First-principles data

DFT-HSE06 run on Sr₄BiAsO [I4mm, No. 107] finished: ε_inf = 7.21, refractive index = 2.68, optical anisotropy Δn = 0.075, optical reflectivity at photon energies below E_g = 0.209, optical polarizability = 33.2 Å³ per formula unit
DFT-r2SCAN run on Cu₂MgO₄ [I4₁/amd, No. 141] finished: ε_inf = 5.73, vibrational part of the static dielectric constant = 3.44, refractive index = 2.39, optical anisotropy Δn = 0.748, optical reflectivity at photon energies below E_g = 0.169, optical polarizability = 11.5 Å³ per formula unit
DFT-HSE06 run on TiS₃ [Cmcm, No. 63] finished: ε_inf = 8.50, refractive index = 2.92, optical anisotropy Δn = 0.878, optical reflectivity at photon energies below E_g = 0.239, optical polarizability = 12.9 Å³ per formula unit
DFT-r2SCAN run on WO₃ [R-3c, No. 167] (remark: has imaginary modes) finished: ε_inf = 7.91, refractive index = 2.81, optical anisotropy Δn = 0.056, optical reflectivity at photon energies below E_g = 0.226, optical polarizability = 8.69 Å³ per formula unit, highest polar longitudinal optical phonon frequency = 913 cm-1 [observed: WO3 (P21/c): electronic permittivity = 5 (300 K), refractive index = 2.5 (single crystal, 298 K, mean of principal indices, modified Chaulnes method), size of the birefringence = 0.42 (single crystal, 298 K, maximum birefringence, modified Chaulnes method)]
DFT-HSE06 run on CsCd(NO₂)₃ [R3, No. 146] finished: ε_inf = 2.71, refractive index = 1.65, optical anisotropy Δn = 0.010, optical reflectivity at photon energies below E_g = 0.060, optical polarizability = 14.1 Å³ per formula unit
r2SCAN and r2SCAN+rVV10 run on Bi(HSeO₃)(SeO₃) [Cc, No. 9] finished: ε_inf = 3.78, vibrational part of the static dielectric constant = 10.1, refractive index = 1.95, optical anisotropy Δn = 0.194, optical reflectivity at photon energies below E_g = 0.103, optical polarizability = 16.2 Å³ per formula unit
DFT-r2SCAN run on BaTiOF₄ [Pbcm, No. 57] finished: ε_inf = 3.01, vibrational part of the static dielectric constant = 12.6, refractive index = 1.74, optical anisotropy Δn = 0.200, optical reflectivity at photon energies below E_g = 0.072, optical polarizability = 9.39 Å³ per formula unit
DFT-HSE06 run on FeGa₂F₉ [P-3m1, No. 164] finished: ε_inf = 2.12, refractive index = 1.46, optical anisotropy Δn = 0.002, optical reflectivity at photon energies below E_g = 0.035, optical polarizability = 10.7 Å³ per formula unit
DFT-HSE06 run on AgSn(SO₄)₂ [R-3, No. 148] finished: ε_inf = 3.46, refractive index = 1.86, optical anisotropy Δn = 0.002, optical reflectivity at photon energies below E_g = 0.090, optical polarizability = 16.3 Å³ per formula unit
r2SCAN and r2SCAN+rVV10 run on anti-Ruddlesden-Popper Ca₄Sb₂O [I4/mmm, No. 139] finished: ε_inf = 7.71, vibrational part of the static dielectric constant = 14.2, refractive index = 2.78, optical anisotropy Δn = 0.105, optical reflectivity at photon energies below E_g = 0.221, optical polarizability = 29.1 Å³ per formula unit
DFT-HSE06 run on InAlS₃ [Cmc2₁, No. 36] finished: ε_inf = 5.80, refractive index = 2.41, optical anisotropy Δn = 0.386, optical reflectivity at photon energies below E_g = 0.171, optical polarizability = 15.4 Å³ per formula unit
DFT-HSE06 run on Sr₃CaO₄ [Cmmm, No. 65] finished: ε_inf = 3.37, refractive index = 1.84, optical anisotropy Δn = 0.000, optical reflectivity at photon energies below E_g = 0.087, optical polarizability = 13.8 Å³ per formula unit
r2SCAN and r2SCAN+rVV10 run on InP [P4₂/mnm, No. 136] finished: ε_inf = 8.88, vibrational part of the static dielectric constant = 2.60, refractive index = 2.98, optical anisotropy Δn = 0.029, optical reflectivity at photon energies below E_g = 0.248, optical polarizability = 9.28 Å³ per formula unit [observed: InP (F-43m): electronic permittivity = 9.6 (300 K), refractive index = 3.1]
DFT-HSE06 run on Sr₂CrNbO₆ [C2/m, No. 12] finished: ε_inf = 4.70, refractive index = 2.17, optical anisotropy Δn = 0.010, optical reflectivity at photon energies below E_g = 0.136, optical polarizability = 16.2 Å³ per formula unit
DFT-r2SCAN run on RbSr(BH₄)₃ [Pna2₁, No. 33] finished: ε_inf = 2.48, refractive index = 1.58, optical anisotropy Δn = 0.003, optical reflectivity at photon energies below E_g = 0.050, optical polarizability = 15.1 Å³ per formula unit, highest polar longitudinal optical phonon frequency = 2480 cm-1
r2SCAN+U and HSE06 run on Na2CoP2O7 [P42/mnm] (remark: has imaginary modes) finished: ε_inf = 2.41, refractive index = 1.55, optical anisotropy Δn = 0.087, optical reflectivity at photon energies below E_g = 0.047, optical polarizability = 11.8 Å³ per formula unit, highest polar longitudinal optical phonon frequency = 1227 cm-1
DFT-HSE06 run on MgBeS2 [Cm] finished: ε_inf = 4.33, refractive index = 2.08, optical anisotropy Δn = 0.011, optical reflectivity at photon energies below E_g = 0.123, optical polarizability = 9.14 Å³ per formula unit
DFT-HSE06 run on Pb₃O₂I₂ [Pnma, No. 62] finished: ε_inf = 5.64, refractive index = 2.37, optical anisotropy Δn = 0.030, optical reflectivity at photon energies below E_g = 0.166, optical polarizability = 28.9 Å³ per formula unit
DFT-HSE06 run on AgSiBO₄ [I-4, No. 82] finished: ε_inf = 2.91, refractive index = 1.71, optical anisotropy Δn = 0.016, optical reflectivity at photon energies below E_g = 0.068, optical polarizability = 7.29 Å³ per formula unit
DFT-r2SCAN run on Zr₂Pt₂GaSb [I-42d, No. 122] finished: ε_inf = 16.1, vibrational part of the static dielectric constant = 4.10, refractive index = 4.01, optical anisotropy Δn = 0.006, optical reflectivity at photon energies below E_g = 0.361, optical polarizability = 24.8 Å³ per formula unit
DFT-r2SCAN run on zinc-blende BePo finished: ε_inf = 8.37, vibrational part of the static dielectric constant = 1.36, refractive index = 2.89, optical anisotropy Δn = 0.000, optical reflectivity at photon energies below E_g = 0.237, optical polarizability = 8.58 Å³ per formula unit
DFT-HSE06 run on LaBiO2Te [I4mm] finished: ε_inf = 8.60, refractive index = 2.93, optical anisotropy Δn = 0.364, optical reflectivity at photon energies below E_g = 0.241, optical polarizability = 18.3 Å³ per formula unit
r2SCAN+U and HSE06 run on Mg₂CrSbO₆ [P2₁/m, No. 11] (remark: has imaginary modes) finished: ε_inf = 3.93, refractive index = 1.98, optical anisotropy Δn = 0.050, optical reflectivity at photon energies below E_g = 0.109, optical polarizability = 12.0 Å³ per formula unit, highest polar longitudinal optical phonon frequency = 805 cm-1
DFT-HSE06 run on Ba₂CaO₃ [P-3m1, No. 164] finished: ε_inf = 3.65, refractive index = 1.91, optical anisotropy Δn = 0.003, optical reflectivity at photon energies below E_g = 0.098, optical polarizability = 12.5 Å³ per formula unit